First-principles data

With HSE06+D3, we obtain for rhodochrosite (MnCO3) (R-3c) (remark: D3 may have made this false) a C33 of 129 GPa, a C44 of 44.9 GPa and a C66 of 64.8 GPa. Measurements on it find a C33 of 133 GPa (Brillouin scattering), a C44 of 44.5 GPa (Brillouin scattering) and a C66 of 66 GPa (Brillouin scattering).